Calculations on Mn2PI (space group P-6m2) with DFT (PBE) (remark: not the ground state) yield a total magnetic moment per atom of 1.92 μ_B/atom.
Calculations on Zn₂STe (space group P4̄m2) (-2.25% isotropic strain within the (110) plane) with PET-OMAD-S (machine-learned potential) yield a strain energy of 5.882 meV atom⁻¹ and an average in-plane stress (tensile positive) of -1.812 GPa.
Calculations on B1 ZnTe with DFT-LDA yield a volume per atom of 22.3 Å³ per atom. Experiment gives ZnTe (F-43m) a volume of 28.22 Å³/atom (diffraction).
With DFT (PBE), we obtain for Cu2SnGeO6 (space group R3) (on the lattice of Cd2SnGeO6) a largest single-site spin moment (m_max) of 0.641 Bohr magnetons.
Calculations on the iron oxide FeO (space group I4̄m2) (P = 6 GPa) with WC yield a calculated energy gap of 0.00 eV.
With r2SCAN meta-GGA, we obtain for Ta₆CN₂ (space group P312) a DOS within ~0.2 eV of E_F of 0.277 states/eV per atom.
With PET-OMAD-S (machine-learned potential), we obtain for the niobium zirconium titanium silicide NbZr₂TiSi₈ (space group Amm2) a formation enthalpy of -0.68 eV per atom.
Calculations on Mn2HfSnO6 (space group R3) with LDA+U yield a volume per atom of 11.6 Å³ per atom.